When In₂GaAlN₄ (Pm) is calculated with PBE, the calculated electronic band gap is 0.82 eV. When Sn2Si2CGe3 (R3m) (-1% biaxial strain in the (0001) plane) is calculated with PBE, the calculated electronic band gap is 0.00 eV. We ran GW (G0W0 from PBE) on Mg₂SSe (P4/mmm) (+1.5% uniaxial strain parallel to [110]) and found that its calculated electronic band gap is 3.40 eV. When Y₆InGaN₈ (C2/m) (under uniaxial strain of +1.6% in the [010] direction, other dimensions fixed) is calculated with LDA, the calculated electronic band gap is 0.73 eV. We ran optB86b-vdW on Ta2Mo2O11 (R-3m) (at 4 GPa) and found that its calculated electronic band gap is 2.70 eV. When LaYPt₄Ga₄ (P4mm) (+2% equibiaxial strain in (001)) is calculated with PBE, the calculated electronic band gap is 0.00 eV. We ran LAK on BiNbTe4 (Imma) and found that its calculated electronic band gap is 0.00 eV. We ran LAK on Nb₃VO₈ (Cmmm) and found that its calculated electronic band gap is 0.00 eV. When Li2SnN2 (P-3m1) is calculated with TPSS, the calculated electronic band gap is 1.93 eV. We ran PBE on a 2D sheet of ZrS₂ and found that its calculated electronic band gap is 1.19 eV. We ran PBEsol+U on Pb₂FeNbO₆ (Pmm2) (AFM, alternating (001) planes) and found that its calculated electronic band gap is 0.90 eV. In the lab, PbFe0.5Nb0.5O3 (perovskite, Cm) shows a band gap of 2.55 eV (powder, UV-Vis spectroscopy). We ran PBEsol on cubic La₂O₃ (+2.4% equibiaxial strain in (111)) and found that its calculated electronic band gap is 3.42 eV. Experimentally, La2O3 (C-form, Ia-3) has an optical gap of 5.6 eV (film, onset of strong absorption, UV absorption edge). When B₄N₃As (C2/m) (lattice parameters set to B₄N₃P values) is calculated with r2SCAN+SOC, the calculated electronic band gap is 0.00 eV. We ran optB88-vdW on W₂Mo₂Se₃Te₅ (P3m1) (-0.8% equibiaxial strain in (0001)) (remark: doubtful: the gap is so narrow that the bands may be crossed or inverted) and found that its calculated electronic band gap is 0.07 eV. When Al₅InN₄As₂ (Cm) is calculated with LAK (remark: doubtful: the gap is so narrow that the bands may be crossed or inverted), the calculated electronic band gap is 0.14 eV. When calcite-type GaBO₃ (R3̄c) (+1% equibiaxial strain in (101̄0)) is calculated with mBJ, the calculated electronic band gap is 6.17 eV.